DFT results

Experiment gives undoped As2Te3 (amorphous) an optical gap of 0.83 eV (298 K, Tauc gap).
Task: estimate the rVV10 result for P substituting for As (3-fold site) in As2Te3 in P-1 (1 in 20).
Answer: calculated maximum bandgap in the neighbourhood of the Fermi energy 0.349 eV and calculated gap between the highest occupied and lowest unoccupied levels 0.349 eV

Task: estimate the DFT (r2SCAN) result for Al substituting for Ga in CrGaSe3 in P-1 (1 in 6).
Answer: calculated maximum bandgap in the neighbourhood of the Fermi energy 1.003 eV and calculated gap between the highest occupied and lowest unoccupied levels 1.003 eV

As measured, undoped GdSF (P4/nmm) has a band gap of 2.53 eV (optical absorption edge).
Task: estimate the DFT-PBEsol result for neutral lithium at an interstitial site in tetragonal GdSF in P4/nmm (calculated in a cell of 24 atoms).
Answer: calculated maximum bandgap in the neighbourhood of the Fermi energy 1.164 eV and calculated gap between the highest occupied and lowest unoccupied levels 0.000 eV

Q: What does DD-r²SCANH give for a neutral Se vacancy in RbPt2Se3 in R-3m (24-atom cell)?
A: The calculated maximum bandgap in the neighbourhood of the Fermi energy is 0.641 eV and the calculated gap between the highest occupied and lowest unoccupied levels is 0.641 eV.

Task: estimate the DFT (r2SCAN) result for a neutral scandium-on-indium antisite in trigonal YSc3In2N6 in P-3m1 (calculated in a cell of 36 atoms).
Answer: calculated maximum bandgap in the neighbourhood of the Fermi energy 1.233 eV and calculated gap between the highest occupied and lowest unoccupied levels 1.233 eV

Task: estimate the DD-RSH-CAM result for a nitrogen-for-oxygen substitution (site 1 of 2) in orthorhombic LuH2O2Cl in Pnma (1 of 16 replaced) (remark: doubtful).
Answer: calculated maximum bandgap in the neighbourhood of the Fermi energy 4.771 eV

Q: What does DFT-PBEsol give for a neutral vacancy on the aluminum sublattice (next to 2 As and 2 P) in monoclinic InAl2P2As in Cm (calculated in a cell of 36 atoms) (remark: doubtful: the moment doesn't fit the electron count, so bands are partly filled on this k-mesh)?
A: The calculated maximum bandgap in the neighbourhood of the Fermi energy is 1.221 eV and the calculated gap between the highest occupied and lowest unoccupied levels is 0.000 eV.

Q: What does hybrid DFT (HSE06) give for a neutral silver-on-rubidium antisite in cubic Rb2ScAgF6 in Fm-3m (calculated in a cell of 30 atoms) (remark: doubtful: the cell's symmetry or starting geometry may have kept it from a lower structure)?
A: The calculated maximum bandgap in the neighbourhood of the Fermi energy is 3.453 eV and the calculated gap between the highest occupied and lowest unoccupied levels is 3.453 eV.